double perovskite Sr2MgReO6: theory against experiment

Curie-Weiss temperature
- measured: -426 K (double perovskite)
- calculated, r²SCAN: 369 K

Lattice constant c
- measured: 7.941 Å (tetragonal ordered double perovskite, 300 K, synchrotron powder x-ray diffraction)
- calculated, r²SCAN: 7.96 Å

Lattice constant a
- measured: 5.578 Å (tetragonal ordered double perovskite, 300 K, synchrotron powder x-ray diffraction)
- calculated, r²SCAN: 5.56 Å